crystal; symmetry; system; theory; calculated minimum vertical band gap [eV]; expt.
orthorhombic ordered Si0.5Ge0.5; No. 51; -; GW (G₀W₀@LDA); 1.008; -
trigonal ordered InSe0.5S0.5; No. 164; (0001) biaxial strain, ε∥ = +1%, ε⊥ = 0; HSE06@PBE; 1.111; -
trigonal BiAlO3; No. 156; -; LDA; 1.721; -
tetragonal Hf2GeTiO8; No. 115; -; PBEsol; 1.260; -
trigonal LaScO3; No. 156; -; B3LYP; 5.704; LaScO3 (Pnma): band gap = 6.0 eV (onset of optical conductivity)
Al4TeSeS2; P3m1; -; LDA (VWN); 1.051; -
monoclinic Mg2ZnCl6; No. 12; (001) in-plane biaxial strain of -2%; PBE+D3(BJ); 5.023; -
monoclinic AuGaCl4; No. 12; -; revPBE+D3(BJ); 1.423; -